First-principles data

Crystal, Symmetry, Method, Bulk modulus [GPa], lab value
Mn4C (manganese carbide), Pm-3m, DFT-r2SCAN, 103, -
AlZnSbTe, Pmn21, DFT-r2SCAN, 52, -
Ta2V3C4 (tantalum vanadium carbide), C2/m, DFT (LDA), 286, -
Nb3B2 (niobium boride), P4/mbm, DFT (LDA), 263, -
RaNb8O14 (radium niobium oxide), Pbam, DFT-r2SCAN, 191, -
intermetallic La2Zn5Al, Cmcm, DFT-r2SCAN, 68, -
platinum diarsenide, Pa-3, DFT-r2SCAN, 153, "bulk modulus = 224 GPa (cubic pyrite, powder, synchrotron X-ray diffraction in diamond anvil cell)"
Ta16SnC8As7, P-6m2, DFT-r2SCAN, 226, -
HfAl8C7 (hafnium aluminum carbide), R-3m, DFT-r2SCAN, 181, -
SrTe3O8, P42/m, DFT-r2SCAN, 97, -
TlNb6Te8 (thallium niobium telluride), P-3, r²SCAN+rVV10, 73, -
K2Hg2NiBr8 (potassium mercury nickel bromide), C2/m, r²SCAN+rVV10, 18, -
Pt5B2 (platinum boride), C2/c, r²SCAN+rVV10, 251, -
intermetallic Zr3CoGa3, Cmcm, DFT-r2SCAN, 125, -
AgCd2GaO4 (silver cadmium gallium oxide), I-42m, DFT-r2SCAN, 104, -
ZnCu2GeTe3Se, Cm, r²SCAN+rVV10, 60, -
La4Mg7Ge6 (lanthanum magnesium germanide), C2/m, DFT-r2SCAN, 61, -
Zr2AlN (zirconium aluminum nitride), P63/mmc, r²SCAN+rVV10, 153, -
Ti5GeSi2, I4/mcm, DFT-r2SCAN, 138, -
Sr2AlSbO6, Fm-3m, DFT-r2SCAN, 177, -
ScPtSi, Pnma, r²SCAN+rVV10, 165, -
Y2MgGe2 (yttrium magnesium germanide), P4/mbm, DFT-PBEsol, 79, -
Sc3ZrSi8, Pmm2, DFT-r2SCAN, 101, -
Rb3GaSe3 (rubidium gallium selenide), C2/m, r²SCAN+rVV10, 19, -
La5AgTe4 (lanthanum silver telluride), Immm, DFT-r2SCAN, 55, -
Sr3Ni4Ge4 (strontium nickel germanide), Immm, DFT-r2SCAN, 80, -
intermetallic Er2RuZn3, R-3m, DFT-r2SCAN, 107, -
K2Cu(C2H3O2N3)2·4H2O, P21/c, DFT-r2SCAN, 21, -
Hf4NbN5 (hafnium niobium nitride), R-3m, DFT-r2SCAN, 276, -
ScZr8Nb7C16 (scandium zirconium niobium carbide), P-1, DFT-r2SCAN, 263, -
Na4BaTi2Si10B2O30, P-1, DFT-r2SCAN, 81, -
Co2GaGe2 (cobalt gallium germanide), P-3m1, DFT-r2SCAN, 154, -